| Crystal | Space group | System | measured | Functional | Result |
|---|---|---|---|---|---|
| BiSbSeTe2 | - | two-dimensional (2D) nanosheet | - | HSE06 | computed band gap 1.1 eV |
| orthorhombic GeS | Pnma | +2.4% biaxial strain in the (100) plane, other dimensions held | unstrained GeS (Pnma): smallest direct gap = 1.7 eV (single crystal, 20 K, photoreflectance) | revPBE | computed smallest direct gap 1.540 eV |